[LDA] MgY2ZrN4 (magnesium yttrium zirconium nitride) (I-42m): computed band gap = 1.8 eV
[HSE06] CuAl2-type Ta2Ni (I4/mcm), -3% biaxial strain in the (001) plane: computed band gap = 0.0 eV; vs lab value: unstrained Ta2Ni (C16, I4/mcm): band gap 0 eV (a metal, no gap)
[PBEsol] Y6Co4NiPd intermetallic (I4/mmm), +2.4% uniaxial strain along [100], other dimensions held: density of states within about 0.4 eV of the Fermi level = 0.629 states/eV per atom, spin polarisation near the Fermi level = -5.54 %, largest spin moment on one atom = 0.790 μB, energy relative to the unstrained cell = 4.492 meV/atom, uniaxial stress, positive in tension = 3.232 GPa
[r²SCAN+D3(BJ)] A15 Zr3Au: formation energy = -0.4 eV/atom
[PET-OMat-S (machine-learned potential)] Sr2AuN (strontium gold nitride) (R-3m): volume = 25 Å³/atom; vs lab value: Sr2AuN (Cmcm): volume 23.61 Å³/atom (diffraction)
[r2SCAN] YNb2Ge2 (yttrium niobium germanide) (I4/mmm): formation energy = -0.7 eV/atom
[mTASK] KTl2AlF6 (potassium thallium aluminum fluoride) (Fm-3m): mean electron effective mass = 0.64 m_e
[SevenNet-l3i5 (machine-learned potential)] CdHfN2 (cadmium hafnium nitride) (R-3m): bulk modulus = 179 GPa